Calculated properties

HSE06@PBE gives WSeS (space group P-6m2) a theoretical bandgap energy of 1.0 eV. When WSeS (P3m1) is measured, the optical gap is 1.84 eV (film, 1 layer, photoluminescence band centre).

rev-vdW-DF2 predicts that orthorhombic ordered Mg₀.₂Cd₀.₂Hg₀.₆Te (space group Imm2, No. 44) has a theoretical bandgap energy of 0.0 eV.

DFT-PBE gives Cr3Fe3Sn2 (space group P-6m2) (+1% uniaxial strain along [0001]) a theoretical bandgap energy of 0.0 eV.

r²SCAN+rVV10 predicts that tetragonal Be₂RuPt (space group P4/mmm, No. 123) (at a pressure of 4 GPa) has a theoretical bandgap energy of 0.0 eV.

DFT-r2SCAN gives tetragonal PtCoAl₄ (space group I422, No. 97) a theoretical bandgap energy of 0.0 eV.

GFN1-xTB (tight binding) gives hexagonal MoSSe (space group P-6m2, No. 187) (under biaxial strain of -1.6% in the (0001) plane) (remark: doubtful: it relaxed to a cell whose proportions differ from the given one's by over 8%) a theoretical bandgap energy of 0.7 eV. Measurements on MoSSe (P3m1) find an optical gap of 1.68 eV (film, 1 layer, photoluminescence).

DFT-HSE06 gives Pb4SSe2Te (space group C2/m) (+1% uniaxial strain along [010]) a theoretical bandgap energy of 0.8 eV.

revPBE+SOC predicts that full-Heusler MnNi₂Sn has a theoretical bandgap energy of 0.0 eV.

DFT-PBE predicts that Sb2Se2Te (space group R3m) (+3% biaxial strain in the (0001) plane, other dimensions held) has a theoretical bandgap energy of 0.2 eV.

DFT (LDA) gives ZnPbF6 (space group P4/mmm) a theoretical bandgap energy of 0.0 eV.

HSE06+D3(BJ)-ATM predicts that hexagonal BaTiO₃ (space group P6₃/mmc, No. 194) (+1% strain applied along the [1-100] axis) has a theoretical bandgap energy of 3.2 eV. Measurements on unstrained BaTiO3 (perovskite, P4mm) find a band gap of 3.3 eV (approximate).

AM05 predicts that rutile VO₂ (at a pressure of 6 GPa) has a theoretical bandgap energy of 0.0 eV. Experimentally, VO2 (monoclinic) at ambient pressure has a band gap of 0.6 eV (semiconducting phase, approximate value).

PBE+D3(BJ) predicts that ferroelectric CsH₂PO₄ (under biaxial strain of -2.4% in the (001) plane) has a theoretical bandgap energy of 5.6 eV.

DFT-PBEsol gives rhombohedral SrSn₂As₂ (space group R-3m, No. 166) (under biaxial strain of +0.8% in the (0001) plane) a theoretical bandgap energy of 0.0 eV.

rev-vdW-DF2 gives tetragonal CuFeOTe (space group P4/nmm, No. 129) (under biaxial strain of -1.2% in the (001) plane) a theoretical bandgap energy of 0.0 eV.

HSE06@PBE predicts that γ-Si₃N₄ has a theoretical bandgap energy of 4.8 eV. When it is measured, the band gap is 5.05 eV.

DFT (LDA) predicts that trigonal CaBe₂As₂ (space group P-3m1, No. 164) has a theoretical bandgap energy of 0.6 eV.

GW (G0W0@LDA) gives hexagonal BN (space group P-6m2, No. 187) (under biaxial strain of +3% in the (0001) plane) a theoretical bandgap energy of 5.6 eV. In the lab, unstrained BN (P-6m2) shows an optical gap of 6.04 eV (deep-UV cryogenic micro-photoluminescence of the exciton).

PW91 predicts that MnRh3B2C2 (space group P-6m2) (+2.4% uniaxial strain along [0001], other dimensions held) has a theoretical bandgap energy of 0.0 eV.

WC predicts that rhombohedral LuInGa₂O₆ (space group R3, No. 146) has a theoretical bandgap energy of 2.5 eV.

HSE06@PBE gives rhombohedral ordered Mg₀.₅Zn₀.₅O (space group R3m, No. 160) (at a pressure of 3 GPa) a theoretical bandgap energy of 3.4 eV. As measured, Mg0.5Zn0.5O (alloy, P63mc) has a band gap of 4.5 eV (film).

DFT-PBE predicts that orthorhombic Cd₄Pd₃AuPb₄ (space group C222, No. 21) has a theoretical bandgap energy of 0.0 eV.

DFT-r2SCAN predicts that low quartz (SiO₂) has a theoretical bandgap energy of 6.6 eV. When SiO2 (P3221) is measured, the optical gap is 8.5 eV (the onset of absorption, not the exciton's peak, at 80 K, by optical absorption, on a single crystal).

DFT-PBE gives rhombohedral LaAlO₃ (at a pressure of 6 GPa) a theoretical bandgap energy of 4.0 eV. Measurements on LaAlO3 (R-3c) at ambient pressure find a band gap of 5.6 eV (single crystal, optical measurement).

PBE0 gives wurtzite InP a theoretical bandgap energy of 2.2 eV. When InP (P63mc) is measured, the band gap is 1.42 eV (nanostructure, 300 K, photoluminescence).

DFT-HSE06 gives monoclinic CuGaSiO₄ (space group C2/m, No. 12) a theoretical bandgap energy of 1.5 eV.

DFT-HSE06 predicts that orthorhombic ordered AgScTe₀.₅Se₁.₅ (space group Fmm2, No. 42) (lattice fixed to that of Ag₂In₂TeSe₃) has a theoretical bandgap energy of 2.1 eV.

DFT (LDA) predicts that monoclinic Ta₂NbAsO₁₀ (space group Pm, No. 6) (at a pressure of 10 GPa) (remark: doubtful: the gap is so narrow that the bands may be crossed or inverted) has a theoretical bandgap energy of 0.0 eV.

HSE06@PBE predicts that hexagonal ZnSe (under biaxial strain of +2% in the (0001) plane) has a theoretical bandgap energy of 2.3 eV. As measured, unstrained ZnSe (wurtzite, P63mc) has a band gap of 2.83 eV (300 K, direct).

DFT-PBEsol gives K2SrC2O6 (space group R-3m) a theoretical bandgap energy of 3.9 eV.

PW91 gives trigonal HfZrVO₆ (space group P3m1, No. 156) a theoretical bandgap energy of 0.0 eV.

DFT-PBEsol gives hexagonal Ni₇Al₂Sn₂ (space group P-6m2, No. 187) a theoretical bandgap energy of 0.0 eV.